Calculated properties

Calculations on rhombohedral SrCu2Al in R-3m, no. 166 with vdW-DF2 yield a calculated VBM–CBM gap of 0.00 eV. Calculations on NaAlTe2 in R-3m with DFT-r2SCAN yield a volume per atom of 27.1 Å3/atom. With DFT-HSE06, we obtain for tetragonal Sc3Cu2Al in P4/mmm, no. 123 a volume per atom of 18.1 Å3/atom. Calculations on cubic AuAl in P213, no. 198 with DFT-HSE06 yield a minimum optical phonon frequency ω_min at the Γ point (imaginary modes negative) of 42.21 1/cm. Calculations on hexagonal RbBrF2 in P63/mmc, no. 194 with SevenNet-0 (machine-learned potential) yield a minimum optical phonon frequency ω_min at the Γ point (imaginary modes negative) of 16.97 1/cm. Calculations on TiMo2Al2 in P4/mbm with WC yield an electronic DOS in a window of about ±0.2 eV centered on the Fermi energy of 0.387 states/eV per atom. Calculations on hexagonal TiNiGe in P-62m, no. 189 with DFT-HSE06 yield a calculated VBM–CBM gap of 0.00 eV. With DFT-PBEsol, we obtain for chalcopyrite AgAlSe2 (P = 0.5 GPa) (remark: doubtful) a mean electronic dielectric constant ε_∞ of 7.382 and a long-wavelength refractive index n_∞ averaged over polarisation directions of 2.717. As measured, AgAlSe2 (chalcopyrite, I-42d) at ambient pressure has a refractive index of 2.47. With DFT-PBEsol, we obtain for rhombohedral K4ZnSb2 in R-3m, no. 166 ((10-10) plane strained biaxially by +1%) a strain energy of 0.803 meV/atom and an average in-plane stress (σ_xx + σ_yy)/2 (tensile > 0) of 0.305 GPa. Calculations on monoclinic HgZn4SeTe4 in Cm, no. 8 ((001) plane strained biaxially by -0.75%) with r2SCAN+SOC yield a calculated VBM–CBM gap of 0.74 eV. With DFT-PBEsol, we obtain for hexagonal LaPt in P63/mmc, no. 194 a resistivity ρ at 300 K of 16.5 μΩ-cm. With PET-MAD-S 1.6+D3(BJ) (machine-learned potential), we obtain for cubic KBaHgSb in F-43m, no. 216 an isotropic shear modulus μ (Hill approximation) of 12.42 GPa, a Young's modulus E in the Hill approximation of 31.72 GPa, a single-crystal elastic constant C11 of 36.56 GPa, a single-crystal elastic constant C12 of 17.32 GPa, a single-crystal elastic constant C44 of 14.73 GPa and a Poisson's ratio from the Hill-averaged bulk and shear moduli of 0.277. Calculations on monoclinic Ba3In2As2P2 in C2, no. 5 with DFT-r2SCAN yield an orientationally averaged effective hole mass (harmonic average) of 0.386 m0, an ω_max(Γ) of the simulation cell of 298.3 1/cm and an energy relative to the composition-weighted average of Ba3In2P4 and Ba3In2As4 in their C2/c forms of 3.582 meV/atom. With BEEF-vdW, we obtain for beta-As2Te3 ((0001) plane strained biaxially by -1.6%) (remark: without LO-TO splitting) a highest Γ-point phonon frequency of 200 1/cm. In the lab, unstrained As2Te3 (R-3m) shows a highest zone-centre phonon of 198.3 cm⁻¹ (powder, 295 K, Raman scattering). With DFT-PBEsol, we obtain for CaZn2Al in R-3m (on the lattice of CaCu2Al) a resistivity ρ at 300 K of 18.3 μΩ-cm. With CHGNet 0.3.0 (machine-learned potential), we obtain for Ti3Co2Ir3 in P-62m (-2.4% uniaxial strain along [0001]) a strain energy of 2.130 meV/atom and a uniaxial stress (tension positive) of -2.411 GPa. Calculations on triclinic Cd2SiGePAs3 in P1, no. 1 (using the Zn2SiGePAs3 cell parameters) with PBE0 yield a calculated VBM–CBM gap of 2.49 eV. With DFT-r2SCAN, we obtain for Ba4N2HCl in R-3m (on the lattice of Sr4N2HCl) (remark: doubtful) an ε(0) of 42.4. With PET-OMat-S (machine-learned potential), we obtain for tetragonal Mo3Pt2Cu3 in P-4m2, no. 115 a B_0 of 205 GPa. With PBEsol+U, we obtain for orthorhombic Cs3VO2S2 in Imm2, no. 44 an orientationally averaged effective hole mass (harmonic average) of 2.944 m0. Calculations on monoclinic ZrTe2S6 in C2/m, no. 12 with r2SCAN+D3(BJ) (remark: without LO-TO splitting) yield a highest Γ-point phonon frequency of 314 1/cm. Calculations on RuCoPbO6 in P312 (at 2 GPa) with DFT-r2SCAN yield a volume per atom of 11.6 Å3/atom. Calculations on Zn6S3Se2Te in P3m1 (+1.5% biaxial strain in the (0001) plane, other dimensions held) with DFT-HSE06 yield a minimum optical phonon frequency ω_min at the Γ point (imaginary modes negative) of 33.39 1/cm. Calculations on tetragonal Fe3Pt2Pd in P4/mmm, no. 123 with DFT-PBEsol yield a total magnetic moment per atom of 1.62 μ_B/atom. Calculations on orthorhombic Ir3Mg in Cmmm, no. 65 with rVV10 yield a calculated VBM–CBM gap of 0.00 eV. With DFT-r2SCAN, we obtain for scheelite-type CaMoO4 an average lattice thermal conductivity at 300 K of 3.417 W m⁻¹ K⁻¹, a lattice contribution to the thermal conductivity normal to the c axis at 300 K of 3.515 W m⁻¹ K⁻¹, a lattice thermal conductivity κ_L along c at 300 K of 3.222 W m⁻¹ K⁻¹ and an average lattice thermal conductivity of the isotopically pure crystal at 300 K of 3.453 W m⁻¹ K⁻¹. As measured, it has a thermal conductivity of 3.97 W/(m K) (298 K), a thermal conductivity of 3.95 W/(m K) (in the basal plane, 295 K, quoted from Flournoy and Brixner 1965) and a thermal conductivity of 3.8 W/(m K) (tetragonal, along c, 300 K). Calculations on rhombohedral Ba2SrRuSe6 in R-3, no. 148 with PBEsol+SOC yield an electronic DOS in a window of about ±0.2 eV centered on the Fermi energy of 0.831 states/eV per atom, a maximum site-projected spin moment of 1.036 Bohr magnetons and a maximum absolute m_orb over all atomic sites of 0.061 Bohr magnetons. Calculations on coesite (SiO2) with r2SCAN+rVV10 yield a volume per atom of 11.3 Å3/atom. In the lab, SiO2 (C2/c) shows a volume of 11.38 Å³/atom (diffraction). Calculations on rhombohedral Be3CdS3Se in R3m, no. 160 with DFT-PBEsol yield an orientationally averaged effective hole mass (harmonic average) of 0.457 m0, an isotropic shear modulus μ (Hill approximation) of 40.81 GPa, a Young's modulus E in the Hill approximation of 104.3 GPa, a single-crystal elastic constant C11 of 132.3 GPa and a single-crystal elastic constant C12 of 43.89 GPa. Calculations on tetragonal CaPdAuP2 in I-4m2, no. 119 with WC yield an electronic DOS in a window of about ±0.2 eV centered on the Fermi energy of 0.253 states/eV per atom. With mBEEF, we obtain for hexagonal Eu2Cu2SiGe in P-6m2, no. 187 an electronic DOS in a window of about ±0.2 eV centered on the Fermi energy of 1.696 states/eV per atom, an electron spin polarization in an energy window around E_F of 74.57 % and a maximum site-projected spin moment of 6.595 Bohr magnetons. With PET-OMAD-S (machine-learned potential), we obtain for cubic MgCu2In in Fm-3m, no. 225 a minimum optical phonon frequency ω_min at the Γ point (imaginary modes negative) of 97.71 1/cm.